First-principles data

Compound; Space group; Method; Result; experiment
Cs6K6As2Te3; R-3m, #166; PBE; "ρ 3.03 g/cc; energy relative to the most stable decomposition products 34 meV per atom; cohesive energy 2.01 eV atom⁻¹"; -
Mg2Ta2Os3Pt; P42/mcm, #132; PBE; mean atomic volume 15.8 Å^3/atom; -
MnV4O5; P-1, #2; r2SCAN+U; magnetic moment 0.00 μB per atom; -
Mn2Ni2Al; I4/mmm, #139; r2SCAN+rVV10; magnetic moment 0.00 μB per atom; -
HgAs2O6; P-31m, #162; HSE06; "calculated Eg (direct) 3.54 eV; ρ 7.19 g/cc; energy relative to the most stable decomposition products -42 meV per atom"; -
Cs15Mn2O3; P-6; r2SCAN; calculated E_gap 0.00 eV; -
LiCuO; I4/mmm; r2SCANh; mean atomic volume 11.2 Å^3/atom; volume = 11.50 Å³/atom (diffraction)
ordered K1.5Na0.5S; Ibam, #72; r2SCAN; ΔEf -1.24 eV atom⁻¹; -